Simulation summary

lithium hydride (space group R3m) ((0001)-plane biaxial strain: -4.5%, cell clamped out of plane) was studied in r2SCAN+D4 (remark: without LO-TO splitting), where its maximum zone-center phonon frequency (no LO-TO splitting) equals 1232 cm^-1. Experimentally, unstrained LiH (Fm-3m) has a highest zone-centre phonon of 590.4 cm⁻¹ (zone-centre TO phonon).
Within DFT-PBEsol, KScTi2O6 (space group Imm2) (remark: without LO-TO splitting) is found to have a maximum zone-center phonon frequency (no LO-TO splitting) of 793 cm^-1.
tin diselenide (space group R-3m) (P = 3 GPa) was studied in rVV10 (remark: without LO-TO splitting), where its maximum zone-center phonon frequency (no LO-TO splitting) equals 228 cm^-1.
MoNiGe (space group Pnma) was studied in DFT-PBEsol (remark: without LO-TO splitting), where its maximum zone-center phonon frequency (no LO-TO splitting) equals 308 cm^-1.
Within PET-MAD-S 1.6 (machine-learned potential), Si5Sn (space group I-4m2) (remark: without LO-TO splitting) is found to have a maximum zone-center phonon frequency (no LO-TO splitting) of 483 cm^-1.
NaCaIrH6 (space group F-43m) was studied in DFT-r2SCAN (remark: without LO-TO splitting), where its maximum zone-center phonon frequency (no LO-TO splitting) equals 2094 cm^-1.
In2Al2N3As (space group Pmm2) was studied in HSE03 (remark: without LO-TO splitting), where its maximum zone-center phonon frequency (no LO-TO splitting) equals 615 cm^-1.
Within MACE-MPA-0 (machine-learned potential), IrPdCuAl (space group F-43m) (ε = +1% along [110], all other strain components zero) (remark: without LO-TO splitting) is found to have a maximum zone-center phonon frequency (no LO-TO splitting) of 256 cm^-1.
Within DFT-PBEsol, NbVSe5 (space group Pnma) (remark: without LO-TO splitting) is found to have a maximum zone-center phonon frequency (no LO-TO splitting) of 381 cm^-1.
SrMgLa2 (space group Fm-3m) was studied in MACE-MPA-0 (machine-learned potential) (remark: without LO-TO splitting), where its maximum zone-center phonon frequency (no LO-TO splitting) equals 149 cm^-1.
Within DFT-PBEsol, 1T-palladium ditelluride (+2% strain applied along the [11-20] axis) (remark: without LO-TO splitting) is found to have a maximum zone-center phonon frequency (no LO-TO splitting) of 183 cm^-1.
CaHOF (space group R3m) (+1.6% biaxial strain in the (0001) plane) was studied in DFT-r2SCAN (remark: without LO-TO splitting), where its maximum zone-center phonon frequency (no LO-TO splitting) equals 3663 cm^-1.
L12 TaIr3 (space group Pm-3m) (P = 8 GPa) was studied in DFT-PBEsol (remark: without LO-TO splitting), where its maximum zone-center phonon frequency (no LO-TO splitting) equals 189 cm^-1.
CsPS2 (space group R-3m) was studied in vdW-DF-C09 (remark: without LO-TO splitting), where its maximum zone-center phonon frequency (no LO-TO splitting) equals 350 cm^-1.
Within MACE-MPA-0 (machine-learned potential), ordered AlP0.75As0.25 (space group R-3m) (remark: without LO-TO splitting) is found to have a maximum zone-center phonon frequency (no LO-TO splitting) of 288 cm^-1.
Within PET-MAD-S 1.6+D3(BJ) (machine-learned potential), WMo2S2Se4 (space group Cm) (+2.4% strain applied along the [010] axis) (remark: without LO-TO splitting) is found to have a maximum zone-center phonon frequency (no LO-TO splitting) of 396 cm^-1.
Within DFT-r2SCAN, La3YS6 (space group P3m1) ((11-20)-plane biaxial strain: -1.5%, cell clamped out of plane) (remark: without LO-TO splitting) is found to have a maximum zone-center phonon frequency (no LO-TO splitting) of 299 cm^-1.
Within DFT-HSE06, FePdNi (space group I4mm) (remark: without LO-TO splitting) is found to have a maximum zone-center phonon frequency (no LO-TO splitting) of 250 cm^-1.
Within DFT-PBEsol, CaPb2WO6 (space group C2/m) (remark: without LO-TO splitting) is found to have a maximum zone-center phonon frequency (no LO-TO splitting) of 789 cm^-1.
Na2LiIrBr6 (space group P-3m1) was studied in PET-OMat-S (machine-learned potential) (remark: without LO-TO splitting), where its maximum zone-center phonon frequency (no LO-TO splitting) equals 245 cm^-1.
Within DFT-r2SCAN, Mn4CP (space group I422) (lattice fixed to that of Mn4BC) (remark: without LO-TO splitting) is found to have a maximum zone-center phonon frequency (no LO-TO splitting) of 622 cm^-1.
K2Li2ThO4 (space group C2/m) (-2.25% biaxial strain in the (001) plane, other dimensions held) was studied in DFT-r2SCAN (remark: without LO-TO splitting), where its maximum zone-center phonon frequency (no LO-TO splitting) equals 579 cm^-1.
Within DFT-r2SCAN, Nb2Pt (space group I4/mcm) (biaxial ε∥ = -1.6%, (001) plane) (remark: without LO-TO splitting) is found to have a maximum zone-center phonon frequency (no LO-TO splitting) of 261 cm^-1.
ordered ZrSe0.5S0.5 (space group Imma) was studied in DFT-PBEsol (remark: without LO-TO splitting), where its maximum zone-center phonon frequency (no LO-TO splitting) equals 294 cm^-1.
ordered ScMoSn0.75Ge0.25 (space group I4mm) (lattice fixed to that of Sc4Nb4Sn3Ge) was studied in PET-OMat-S (machine-learned potential) (remark: without LO-TO splitting), where its maximum zone-center phonon frequency (no LO-TO splitting) equals 225 cm^-1.
Within DFT-r2SCAN, ε-Au3In (biaxial ε∥ = -1.5%, (001) plane) (remark: without LO-TO splitting) is found to have a maximum zone-center phonon frequency (no LO-TO splitting) of 162 cm^-1.
Within HSEsol, Re2CoZn (space group P4mm) (remark: without LO-TO splitting) is found to have a maximum zone-center phonon frequency (no LO-TO splitting) of 244 cm^-1.
LaIr2SiAs (space group I4mm) was studied in PET-OMAD-S (machine-learned potential) (remark: without LO-TO splitting), where its maximum zone-center phonon frequency (no LO-TO splitting) equals 381 cm^-1.
Y2In (space group P63/mmc) (-1.2% strain applied along the [1-100] axis) was studied in PET-OMat-S (machine-learned potential) (remark: without LO-TO splitting), where its maximum zone-center phonon frequency (no LO-TO splitting) equals 163 cm^-1.
ordered Mg0.75Hg0.25Se (space group R-3m) was studied in PET-OMAD-S (machine-learned potential) (remark: without LO-TO splitting), where its maximum zone-center phonon frequency (no LO-TO splitting) equals 303 cm^-1.
L12 MnNi3 (space group Pm-3m) (-2% strain applied along the [001] axis) was studied in PET-OMat-S (machine-learned potential) (remark: without LO-TO splitting), where its maximum zone-center phonon frequency (no LO-TO splitting) equals 293 cm^-1.
Within DFT-r2SCAN, FrCsAt2 (space group P4/mmm) ((001)-plane biaxial strain: +1.6%, cell clamped out of plane) (remark: without LO-TO splitting) is found to have a maximum zone-center phonon frequency (no LO-TO splitting) of 48 cm^-1.